## Mg2SiO4 (space group Pnma)
a learned potential, quasi-harmonic to first order, on a structure that the potential relaxed and DFT didn't results
mean linear thermal expansion at 300 K by a learned potential: 8.9 10⁻⁶/K
mean linear thermal expansion from 300 to 1000 K by a learned potential: 10.9 10⁻⁶/K
mean Grüneisen parameter at 300 K by a learned potential: 1.267
thermal pressure coefficient at 300 K by a learned potential: 3.40 MPa/K
thermal expansion along a at 300 K by a learned potential: 10.8 10⁻⁶/K
thermal expansion along b at 300 K by a learned potential: 9.6 10⁻⁶/K
experiment: linear thermal expansion coefficient = 10.5 10⁻⁶/K (forsterite, ceramic), Grüneisen parameter = 1.25 (forsterite, 300 K), linear thermal expansion coefficient = 11 10⁻⁶/K (298 to 1273 K)

## ZnIn5O8 (space group F-43m)
a learned potential, quasi-harmonic to first order, on a structure that the potential relaxed and DFT didn't results
mean linear thermal expansion at 300 K by a learned potential: 6.4 10⁻⁶/K
mean linear thermal expansion from 300 to 1000 K by a learned potential: 7.6 10⁻⁶/K
mean Grüneisen parameter at 300 K by a learned potential: 1.15
thermal pressure coefficient at 300 K by a learned potential: 2.95 MPa/K
thermal expansion along a at 300 K by a learned potential: 6.4 10⁻⁶/K
thermal expansion along b at 300 K by a learned potential: 6.4 10⁻⁶/K

## MgTi2O5 (space group Cmcm)
a learned potential, quasi-harmonic to first order, on a structure that the potential relaxed and DFT didn't results
mean linear thermal expansion at 300 K by a learned potential: 6.6 10⁻⁶/K
mean linear thermal expansion from 300 to 1000 K by a learned potential: 8.2 10⁻⁶/K
mean Grüneisen parameter at 300 K by a learned potential: 1.29
thermal pressure coefficient at 300 K by a learned potential: 3.43 MPa/K
thermal expansion along a at 300 K by a learned potential: 2.3 10⁻⁶/K
thermal expansion along b at 300 K by a learned potential: 7.3 10⁻⁶/K
experiment: linear thermal expansion coefficient = 10 10⁻⁶/K (polycrystal, 99.9% dense, 323 to 1273 K, thermomechanical analysis)

## B1 ZrC
a learned potential, quasi-harmonic to first order, on a structure that the potential relaxed and DFT didn't results
mean linear thermal expansion at 300 K by a learned potential: 5.3 10⁻⁶/K
mean linear thermal expansion from 300 to 1000 K by a learned potential: 6.3 10⁻⁶/K
mean Grüneisen parameter at 300 K by a learned potential: 1.55
thermal pressure coefficient at 300 K by a learned potential: 3.70 MPa/K
thermal expansion along a at 300 K by a learned potential: 5.3 10⁻⁶/K
thermal expansion along b at 300 K by a learned potential: 5.3 10⁻⁶/K
experiment: linear thermal expansion coefficient = 6.73 10⁻⁶/K (293 to 1373 K), linear thermal expansion coefficient = 6.6 10⁻⁶/K (polycrystal, 298 to 1273 K)